At the PBEsol level, Au₃In₃N₂Sb₂ in P4mm (at a pressure of 1 GPa) shows a volumetric strain of -1.492 %.
At the PBE+D3(BJ) level, WSSe in P-3m1 (uniaxially strained by +2.4% along [1-100]) shows a strain energy Es of 6.667 meV per atom and a uniaxial stress (tension positive) of 4.852 GPa.
At the rigid-ion Morse (force field) level, MgZnAl₄O₈ in F-43m shows a Hill-averaged shear modulus GH of 83.64 GPa, an aggregate Young's modulus Y (VRH) of 222.6 GPa, a c11 of 280.4 GPa, a c12 of 188.1 GPa and a c44 of 124.4 GPa.
According to PBE, Pb₃S₂Se in P-3m1 has a calculated VBM–CBM gap of 0.2 eV.
At the PBEsol level, B1 zirconium mononitride (at a pressure of 2.5 GPa) shows a near-Fermi-level density of states (DOS, window half-width ≈ 0.2 eV) of 0.325 states/eV per atom, a Fermi velocity averaged over the Fermi surface of 10.38 10⁵ m/s, a direction-averaged ωp of 8.981 eV and a direction-averaged ρλ of 6.544 10⁻¹⁶ Ω m². In experiments on ZrN (Fm-3m), the plasma energy is 8.08 eV (film, Drude-Lorentz fit to a published dielectric function).
At the PBE+D3(BJ) level, Hg5Sn in R32 (remark: doubtful: it includes the strain energy of another functional's geometry) shows a formation energy of 0.0 eV atom⁻¹.
At the PET-OMat-S (machine-learned potential) level, SiGe in P-6m2 (+1.6% uniaxial strain along [11-20]) shows a strain energy Es of 2.059 meV per atom and a uniaxial stress (tension positive) of 1.925 GPa.
According to HSE06, tetragonal potassium hexachlorostannate(IV) in P4/mnc has a calculated VBM–CBM gap of 4.0 eV.
At the PBEsol level, rock-salt lutetium mononitride shows a unit-cell parameter a of 4.698 angstrom, a density of 12.10 g/cm³, a mean nearest-neighbour (NN) spacing of 2.349 angstrom, a distance from nitrogen to the closest atom in its first coordination shell of 2.349 angstrom and a d_max from N to its first coordination shell of 2.349 angstrom. As measured, it has a = 4.766 Å (rock-salt) and a density of 11.59 g/cm³ (NaCl type).
According to LDA, TaMoS₄ in Cm (under biaxial strain of +0.75% in the (100) plane) has a calculated VBM–CBM gap of 0.0 eV.
According to PBE, HfTa2C2Si in P-3m1 (remark: doubtful: it includes the strain energy of another functional's geometry) has a formation energy of -0.6 eV atom⁻¹.
According to WC, MgZnSe₂ in R-3m (remark: doubtful: the gap is so narrow that the bands may be inverted) has a directionally averaged hole effective mass (harmonic mean) of 0.563 m_0.
According to BLYP, BaAl₂HfO₆ in P4/mmm has a directionally averaged hole effective mass (harmonic mean) of 2.165 m_0.
According to PBEsol, ZrSi3C4 in P3m1 has a unit-cell parameter a of 3.190 angstrom, a c of 10.64 angstrom, a density of 3.958 g/cm³ and a mean nearest-neighbour (NN) spacing of 1.924 angstrom.
According to PBE, TaSbO₅ in Cmcm has a unit-cell parameter a of 7.524 angstrom, a unit-cell parameter b of 9.314 angstrom, a c of 7.514 angstrom, a density of 4.827 g/cm³ and a mean nearest-neighbour (NN) spacing of 1.908 angstrom.
According to PET-OMat-S (machine-learned potential), NaTiNI in R3m has a Hill-averaged shear modulus GH of 31.03 GPa, an aggregate Young's modulus Y (VRH) of 79.26 GPa, a c11 of 142.9 GPa, a c12 of 53.05 GPa, a c13 of 23.25 GPa and a c33 of 80.72 GPa.
According to rVV10, GeBi₂Ga₂Te₇ in P-3m1 (remark: without LO-TO splitting) has a highest Γ-point phonon frequency of 155 cm-1.
At the LDA level, V2SeTe3 in P-3m1 (on the lattice of W2SeTe3) shows a total magnetic moment per atom of 0.2 μB per atom.
According to PBEsol, CoPt2Ni2 in Imm2 has an average volume per atom of 12 Å³/atom.
According to PBEsol, cadmium metasilicate (CdSiO₃) in R32 has a formation energy of -1.9 eV atom⁻¹. Measurements on CdSiO3 (phase not stated) find a formation enthalpy of -283.9 kcal/mol (298 K).
At the PBEsol level, siderite (ferrous carbonate) (+2.25% shear, axes [1-100] and [0001]) shows a calculated VBM–CBM gap of 0.0 eV.
According to SevenNet-0 (machine-learned potential), AgIn in P-6m2 (+2% uniaxial strain along [11-20]) has an average volume per atom of 22 Å³/atom.
According to PET-OMat-S (machine-learned potential), zinc-blende FeN in F-43m (remark: without LO-TO splitting) has a highest Γ-point phonon frequency of 607 cm-1.
At the r²SCAN level, nickel disilicide (NiSi₂) in Fm-3m (uniaxially strained by -4.5% along [001]) shows a near-Fermi-level density of states (DOS, window half-width ≈ 0.2 eV) of 0.263 states/eV per atom and a Fermi velocity averaged over the Fermi surface of 6.551 10⁵ m/s.
According to HSE06@PBE, a sheet of BiSbTe3 has a CBM depth below vacuum of 4.2 eV.
According to PBE, lutetium scandium oxide (LuScO₃) in I4/mcm (with the lattice vectors of BiScO₃) has a lowest zone-centre optic mode frequency (negative when imaginary) of -260.0 cm-1.
At the PBE level, Ca₂Mn₂N in P4/mmm (under biaxial strain of +1% in the (001) plane) shows an out-of-plane strain normal to (001) of -0.321 %.
At the SevenNet-l3i5 (machine-learned potential) level, rock-salt lead(II) selenide shows an average volume per atom of 30 Å³/atom. Experimentally, it has a volume of 28.45 Å³/atom (120 K, diffraction).
According to PBEsol, α-trimagnesium dibismuthide has a density of 5.918 g/cm³, a mean nearest-neighbour (NN) spacing of 2.957 angstrom, a unit-cell parameter a of 4.662 angstrom, a c of 7.317 angstrom and an average of the 7 shortest interatomic distances from the Bi site of 3.019 angstrom. Measurements on Mg3Bi2 (P-3m1) find a density of 5.945 g/cm³ (298 K) and a = 4.654, c = 7.388 Å (synchrotron powder XRD).
According to rev-vdW-DF2, Mn₂BiP₂ in P6₃/mmc has a total magnetic moment per atom of 0.9 μB per atom.
According to PBEsol, TaMo₃ in Pm-3n has an average volume per atom of 16 Å³/atom.
According to PBEsol, Sr₂CuTl₂O₆ in Cmce (-2.4% strain along the [010] axis, no transverse cell relaxation) has a near-Fermi-level density of states (DOS, window half-width ≈ 0.4 eV) of 0.142 states/eV per atom, a strain energy Es of 4.048 meV per atom and a uniaxial stress (tension positive) of -3.572 GPa.